Computed values

chalcopyrite BeSiAs2 (I-42d) | DFT-r2SCAN | D_calc: 4.10 g/cm³ | decomposition energy ΔE_d (compound minus competing phases): -118 meV atom⁻¹ | E_coh: 3.85 eV/atom
Cs2NaErF6 double perovskite | r2SCAN0 | cell volume per atom: 17.9 Å³ per atom
LiBO2 (P21) | r2SCANh | calculated bandgap: 6.94 eV [experimental value: LiBO2 (P21/c): optical gap 7.56 eV (vacuum-UV transmission cutoff)]
HfZrOs4 (P-3m1) | DFT-r2SCAN | E_form: -0.43 eV/atom
Tl3BiS3 (R3m) | DD-RSH-CAM with spin-orbit coupling | calculated difference between the lowest direct and fundamental band gaps (E_dir − E_g) in DD-RSH-CAM: 0.00 eV
Rb2AgRhCl6 (Fm-3m) | HSEsol | net spin moment: 0.00 μ_B/atom
Cs2LiBi (Cmcm) | DFT-HSE06 | calculated bandgap: 1.10 eV
MgIr3Pt2Zn4 (P4/mmm) | DFT-r2SCAN | cell volume per atom: 14.0 Å³ per atom
orthorhombic CaCl2 (Pnnm) | DD-RSH-CAM | calculated bandgap: 9.21 eV [experimental value: band gap 10.5 eV (single crystal, XPS and quantum yield)]
Sr3La2Pb3 (P63/mcm) | DFT-r2SCAN | net spin moment: 0.00 μ_B/atom
LaZnGe2 (Cmcm) | DFT-r2SCAN | cell volume per atom: 21.5 Å³ per atom
Re3AsS3 (R-3) | DFT-r2SCAN | E_form: -0.44 eV/atom
TlTiNbO5 (P21/m) | r2SCAN+rVV10 | cell volume per atom: 14.8 Å³ per atom
KTlAl2O4 (P21) | DFT-r2SCAN | E_form: -2.57 eV/atom
TlGaS2 (I4/mcm) | r2SCAN+rVV10 (remark: the crystal is unstable) | S release energy relative to solid S: 1.41 eV per S atom
RhPtGe (Pnma) | DFT-r2SCAN | D_calc: 14.00 g/cm³ | decomposition energy ΔE_d (compound minus competing phases): 12 meV atom⁻¹ | E_coh: 5.44 eV/atom | density of states at the Fermi level: 0.52 per eV per atom
NaRh2Zn3 (P6/mmm) | DFT-r2SCAN | E_form: -0.24 eV/atom
TlBiSeBr2 (P21/m) | rev-vdW-DF2 | cell volume per atom: 33.7 Å³ per atom
K5PdSb2 (R-3m) | DFT-r2SCAN (remark: the magnetic order is undecided) | net spin moment: 0.00 μ_B/atom
CuMnF6 (P2/c) | DFT-r2SCAN | D_calc: 4.16 g/cm³ | decomposition energy ΔE_d (compound minus competing phases): 18 meV atom⁻¹ | E_coh: 3.88 eV/atom
La3US4 (Cmmm) | DFT-PBE | D_calc: 6.69 g/cm³ | decomposition energy ΔE_d (compound minus competing phases): 47 meV atom⁻¹ | E_coh: 5.83 eV/atom | density of states at the Fermi level: 1.16 per eV per atom
KZnSb (P63/mmc) | DFT-PBE | net spin moment: 0.00 μ_B/atom
ordered TiI0.5Br1.5 (Pmn21) | r2SCAN+rVV10 | cell volume per atom: 28.1 Å³ per atom
SrCu2O3 (I41/amd) | r2SCAN+rVV10 | E_form: -1.56 eV/atom
K3ReN3 (Cmcm) | DFT-HSE06 | calculated bandgap: 0.00 eV
CoFe2O2F4 (P21/c) | r2SCAN+U | net spin moment: 0.00 μ_B/atom
NaLuHf2O6 (R3) | DFT-r2SCAN | D_calc: 8.48 g/cm³ | decomposition energy ΔE_d (compound minus competing phases): 34 meV atom⁻¹ | E_coh: 7.02 eV/atom
Tl2CdTe2 (Ibam) | r2SCAN+rVV10 | D_calc: 7.36 g/cm³ | E_coh: 2.57 eV/atom
LiFeZnP2 (Pccm) | DFT-r2SCAN | max. atomic moment: 2.94 Bohr magnetons | J_s: 0.00 T | energy gain of the FM state over the most stable alternative spin configuration: -360.2 meV per magnetic atom
TlAuSe (Pmma) | r2SCAN+rVV10 | E_form: -0.28 eV/atom
CeZrF7 (P21) | r2SCAN+U | modulus of rigidity (G): 24.1 GPa | elastic modulus (E): 62 GPa
LiSmO2 (Pnma) | DFT-PBE (remark: 4f moments left out) | net spin moment: 0.00 μ_B/atom